Task: estimate the PBE+D3(BJ) result for a sheet of LuVAs2Cl2 [Pm] (1 layer).
Answer: cleavage energy 0.3 J/m2

Task: estimate the PBE+D3(BJ) result for a neutral F interstitial in Cu2AlGaS4 [P-3m1] (32-atom cell).
Answer: net spin moment of the cell 1 μB and largest spin moment on one atom 0.198 μB

Q: What does PBE give for a neutral Sr vacancy defect in strontium pyrotantalate [Fd-3m] (44-atom host supercell, chemical potentials taken from the elemental phases)?
A: The formation energy is 7.8 eV.

Task: estimate the PBE result for Ga2Al2As3P [Fmm2].
Answer: volume 23 Å³/atom

Task: estimate the Stillinger-Weber (force field) result for the (110) surface plane of zinc selenide (slab thickness = 11.9 Å).
Answer: surface energy 1.0 J/m2
In experiments on the (110) surface of ZnSe (F-43m), the surface energy is 0.6 J/m² ((110) face, fracture energy, fracture experiments).

Q: What does r2SCAN give for Ti4NbN5 [C2/m]?
A: The lattice constant a is 10.04 Å, the lattice constant b is 3.017 Å and the lattice constant c is 7.423 Å.

Task: estimate the HSEsol result for the (11-20) surface plane of SnSi5 [P3m1] (H-capped slab of thickness 7.9 Å).
Answer: electron affinity 3.4 eV

Task: estimate the PBE0@PBE result for the (11-20) surface plane of PbSnSTe [R3m] (slab thickness = 4.4 Å).
Answer: calculated band gap 2.4 eV

Q: What does LDA give for HgInGaSe4 [C2] (remark: doubtful: it includes the strain energy of another functional's geometry)?
A: The energy of mixing from HgIn2Se4 and HgGa2Se4 in the I-4 structure is -4.373 meV/atom.

Task: estimate the LDA result for PbCdSSe [R3m].
Answer: hole mass (harmonic mean over directions) 0.455 m_e, shear modulus (Hill average) 21.95 GPa, Young's modulus (Hill average) 59.26 GPa, elastic constant C11 92.57 GPa and elastic constant C12 52.25 GPa

Task: estimate the MACE-MPA-0 (machine-learned potential) result for a 2D sheet of SnPb3Se4.
Answer: energy of mixing from SnSe and PbSe as such sheets -2.325 meV/atom

Q: What does SCAN give for a 2D sheet of ordered GeS0.5Se0.5 [Pmc21] (3-layer) (remark: doubtful)?
A: The ionization potential is 4.6 eV.
In the lab, GeS0.5Se0.5 (alloy, Pnma) shows an ionisation energy of 5.6 eV (XPS).

Task: estimate the PBEsol+D3(BJ) result for a sheet of InSe [R3m] (1 layer).
Answer: ionization potential 5.8 eV

Q: What does PBEsol give for the (110) surface plane of ScTaMnCo [P4mm] (slab thickness = 10.8 Å) (remark: doubtful)?
A: The density of states within about 0.2 eV of the Fermi level is 1.121 states/eV per atom.

Q: What does r2SCAN give for the (010) surface plane of ordered Ge0.5Si0.5O2 [P21/c] (slab thickness = 8.7 Å)?
A: The electron affinity is 5.5 eV.

Q: What does PW91 give for HfZr3Sn4S16 [P2/m] (remark: doubtful: the gap is so narrow that the bands may be inverted)?
A: The electron effective mass is 0.20 m_e.

Task: estimate the MACE-MPA-0 (machine-learned potential) result for Na2GeS3 [Cmc21].
Answer: volume 26 Å³/atom

Task: estimate the rev-vdW-DF2 result for a 2D sheet of 2H-tungsten disulfide (4-layer).
Answer: ionization potential 5.4 eV
As measured, WS2 (R3m) has an ionisation energy of 5.74 eV (film, 1 layer).

Task: estimate the PBE result for the (11-20) surface plane of AuAlO2 [R-3m] (slab thickness = 4.3 Å) (remark: doubtful: it includes the strain energy of another functional's geometry).
Answer: surface energy 1.5 J/m2

Task: estimate the PET-MAD-S 1.6 (machine-learned potential) result for the (11-20) surface plane of Al4PAs2Sb [P3m1] (slab thickness = 10.2 Å).
Answer: surface energy 0.7 J/m2

Task: estimate the PBE result for ordered NiGe0.5Si0.5 [Pmn21].
Answer: density of states within about 0.2 eV of the Fermi level 0.310 states/eV per atom

Q: What does PBE give for the (010) surface plane of NbMnP [Pnma] (slab thickness = 5.4 Å)?
A: The mean distance to the nearest neighbour is 2.413 Å, the distance between the film's outermost nuclei is 3.738 Å and the shortest distance between two atoms is 2.360 Å.

Task: estimate the PET-OMat-S (machine-learned potential) result for a neutral Al vacancy in InGa3Al2P6 [P-4m2] (24-atom cell, from the pure elements).
Answer: formation energy 4.7 eV

Q: What does r²SCAN+D3(BJ) give for a 2D sheet of 2H-tin disulfide [P-3m1] (3-layer)?
A: The electron effective mass is 0.38 m_e.